Simulation summary

LaNbO4 (110) (Cmc21, No. 36), 7.6 Å film by HSE → calculated direct band gap 5.021 eV [experimental value: LaNbO4 (C2/c): optical gap 4.35 eV (from a fit that allows for excitons, at an unstated temperature, by diffuse reflectance, on a powder)]
ZrPtSe2Te2 (P-3m1, No. 164), neutral H in an interstitial position, 24-atom cell by rVV10 → density of states N(E) averaged over approximately E_F ± 0.4 eV 0.260 states/eV per atom
Rh3Pd (110) (P4/mmm, No. 123), 5.7 Å film by GGA-PBEsol → surface energy per unit area 2.53 J/m²
Ag12GaSn3 (P4/mmm) by GGA-PBEsol → density of states N(E) averaged over approximately E_F ± 0.4 eV 0.297 states/eV per atom
CaGa4O7 (C2/c), Ru substituting for Ga (site 2 of 2), 1 in 16 by r²SCAN → energy of substitution 5.20 eV
SrInP (100) (P4/nmm, No. 129), 4.3 Å film by HSE → calculated direct band gap 0.651 eV
Ca6SeTe5 (C2/m, No. 12) by r²SCAN → elastic-constant Debye temperature T_D 267.3 K
MnSbSe2Br (010) (Pnma, No. 62), 7.9 Å film by HISS (remark: not the ground state) → max. atomic spin moment m_s 4.620 μB